DFT results

We ran GGA-PBEsol on KNaNb2O6 (sodium potassium niobate) [Pm, no. 6] (-2.25% (001) biaxial strain) and found that its volume per atom is 12.5 Å3/atom.

When AlHfZn4 [P6/mmm, no. 191] is calculated with r²SCAN, the volume per atom is 15.6 Å3/atom.

We ran LAK on Ti2ZnSb3 [P-4m2, no. 115] and found that its volume per atom is 21.0 Å3/atom.

When Al2Se2Te [I41md, no. 109] (under 8 GPa pressure) is calculated with HSE, the volume per atom is 23.4 Å3/atom.

We ran GGA-PBEsol on Ba3Lu4O9 [R32, no. 155] and found that its volume per atom is 15.9 Å3/atom. Experiment gives Ba3Lu4O9 (R3) a volume of 16.24 Å³/atom (diffraction).

We ran r²SCAN on Cu3AuInSn [P3m1, no. 156] and found that its volume per atom is 16.1 Å3/atom.

We ran r²SCAN on Rb2KPdCl5F [Cm] and found that its volume per atom is 27.4 Å3/atom.

We ran PET-OMat-S+D3(BJ) (machine-learned potential) on GaAl3AsSb3 [R3m, no. 160] (ε_[1-100] = -1.5%, uniaxial) and found that its volume per atom is 27.2 Å3/atom.

When Hf2Mo3VC6 [P3m1, no. 156] is calculated with PET-OMAD-S (machine-learned potential), the volume per atom is 10.5 Å3/atom.

When TaW3 [P4/mmm] is calculated with HISS, the volume per atom is 16.2 Å3/atom.

When BiCuSeO [P4/nmm, no. 129] (+0.75% (001) biaxial strain) is calculated with PET-OMAD-S (machine-learned potential), the volume per atom is 17.0 Å3/atom.

We ran r²SCAN on Ru3Pt2Ni [P4/mmm, no. 123] (+1.5% (100) biaxial strain) and found that its volume per atom is 13.8 Å3/atom.

We ran r²SCAN+rVV10 on double perovskite barium indium tantalate and found that its volume per atom is 14.2 Å3/atom.

When calcium titanate-type magnesium aluminum oxide (ε_[001] = +0.5%, uniaxial) is calculated with MACE-MPA-0 (machine-learned potential), the volume per atom is 8.8 Å3/atom. As measured, unstrained MgAl2O4 (Fd-3m) has a volume of 9.87 Å³/atom (diffraction).

When In4NAs3 [R3m, no. 160] (-1.6% (0001) biaxial strain) is calculated with optB88-vdW, the volume per atom is 25.9 Å3/atom.

We ran SCAN on YSH [P-6m2, no. 187] and found that its volume per atom is 15.1 Å3/atom.

When Cd4HgSeTe4 [R3m] is calculated with Stillinger-Weber (force field), the volume per atom is 32.6 Å3/atom.

When CaMg3Se4 [Cm, no. 8] is calculated with r²SCAN, the volume per atom is 28.4 Å3/atom.

When Ag2GeSeTe2 [Cmc21] is calculated with GGA-PBEsol, the volume per atom is 28.4 Å3/atom.

When Ir6Zn3ZrAl2 [Immm, no. 71] is calculated with HISS, the volume per atom is 14.0 Å3/atom.

We ran HSE on CaCdAg4S4 [C2/m] and found that its volume per atom is 20.5 Å3/atom.

We ran r²SCAN on Ti2Se [P4/nmm, no. 129] and found that its volume per atom is 18.7 Å3/atom. In experiments on Ti2Se (Pnnm), the volume is 16.46 Å³/atom (diffraction).

We ran r²SCAN on AlP (aluminium phosphide) [P42/mnm, no. 136] (ε_[001] = +3%, uniaxial) and found that its volume per atom is 21.6 Å3/atom.

We ran r²SCAN on LaNi [R-3m] and found that its volume per atom is 26.2 Å3/atom.